When ordered NiSn₀.₇₅Si₀.₂₅ (space group Pm) (under biaxial strain of +3% in the (010) plane) is calculated with DFT (r2SCAN), the average volume per atom is 15.8 Å^3/atom. When CrN (space group I4/mmm) is calculated with DFT-PBE, the average volume per atom is 8.8 Å^3/atom. Experimentally, CrN (Fm-3m) has a volume of 8.92 Å³/atom (diffraction). We ran DFT (LDA) on MnCl₂ (space group C2/m) (under biaxial strain of -1% in the (001) plane) and found that its average volume per atom is 20.3 Å^3/atom. When CeSrO₃ (space group P3m1) (under biaxial strain of +1.6% in the (0001) plane) is calculated with CHGNet 0.3.0 (machine-learned potential), the average volume per atom is 16.0 Å^3/atom. We ran rigid-ion Morse (force field) on BaSrZr2O6 (space group Pm) (remark: doubtful) and found that its average volume per atom is 14.6 Å^3/atom. We ran DFT-PBE on Co2RuSi (space group Fm-3m) (remark: doubtful) and found that its average volume per atom is 12.1 Å^3/atom. When AlGa₂InSb₄ (space group Cm) is calculated with PET-OMAD-S (machine-learned potential), the average volume per atom is 30.1 Å^3/atom. We ran DFT (LDA) on B2 RuTi (space group Pm-3m) (+1% [001] uniaxial strain) and found that its average volume per atom is 14.0 Å^3/atom. When unstrained RuTi (Pm-3m) is measured, the volume is 14.47 Å³/atom (diffraction).